r2SCAN+rVV10 gives HfZrSe2 (hafnium zirconium selenide) in Pmma, orthorhombic a B_0 of 125 GPa.
r2SCAN+rVV10 gives Mg2Ga2S5 (magnesium gallium sulfide) in P-3m1, trigonal a B_0 of 47 GPa.
r²SCAN gives the Co-Ag-Al compound Co6AgAl in R-3m, rhombohedral a B_0 of 171 GPa.
r²SCAN gives Zr3Fe2CoO (zirconium iron cobalt oxide) in Fd-3m, cubic a B_0 of 158 GPa.
r2SCAN+U predicts that Li2CoCrO4 (lithium cobalt chromium oxide) in R-3m, rhombohedral has a B_0 of 149 GPa.
r2SCAN+rVV10 gives Bi2Sb2TeSe5 in P-1, triclinic a B_0 of 24 GPa.
r²SCAN predicts that CdZnSe2 (cadmium zinc selenide) in P-4m2, tetragonal has a B_0 of 58 GPa.
r2SCAN+rVV10 gives CuCdSbSe3 in P213, cubic a B_0 of 20 GPa.
r2SCAN+rVV10 gives K2HgSnTe4 (potassium mercury tin telluride) in I-42m, tetragonal a B_0 of 21 GPa.
r²SCAN gives KSrTaTcO6 in Cmmm, orthorhombic a B_0 of 193 GPa.
r²SCAN gives RbK5Si6B18 in P3m1, trigonal a B_0 of 98 GPa.
r²SCAN predicts that the Li-Pt-Al compound LiPt2Al in P21, monoclinic has a B_0 of 143 GPa.
r²SCAN predicts that Ba7ScHf6O20(OH) in P1, triclinic has a B_0 of 160 GPa.
r2SCAN+U gives Ca3Co3Fe2O12 (calcium cobalt iron oxide) in Ia-3d, cubic a B_0 of 131 GPa.
r²SCAN gives the V-W compound VW in Pm-3m, cubic a B_0 of 259 GPa.
r2SCAN+U predicts that CuFeO2 in R-3 has a B_0 of 38 GPa. As measured, CuFeO2 (3-layer polytype, R-3m) has a bulk modulus of 156 GPa (powder, high-pressure XRD to 10 GPa).
r²SCAN gives NaFeAlH6 (sodium iron aluminum hydride) in P312, trigonal a B_0 of 52 GPa.
r²SCAN predicts that Cr2Co4P3 in Pm has a B_0 of 194 GPa.
r2SCAN+U gives Lu3GaO6 (lutetium gallium oxide) in Ia-3, cubic a B_0 of 167 GPa.
r²SCAN gives the V-In-Bi compound V9In2Bi in P-3c1, trigonal a B_0 of 106 GPa.
r²SCAN gives Y5Fe4CoB5 (yttrium iron cobalt boride) in P4/n, tetragonal a B_0 of 90 GPa.
r²SCAN predicts that the Cu-Co-Sn compound Cu2CoSn in Fm-3m, cubic has a B_0 of 128 GPa.
r²SCAN gives ZnAlMoS4 (zinc aluminum molybdenum sulfide) in Imm2, orthorhombic a B_0 of 95 GPa.
r2SCAN+rVV10 predicts that zinc-blende lithium fluoride has a B_0 of 60 GPa. When LiF (Fm-3m) is measured, the bulk modulus is 65 GPa (isothermal, static compression).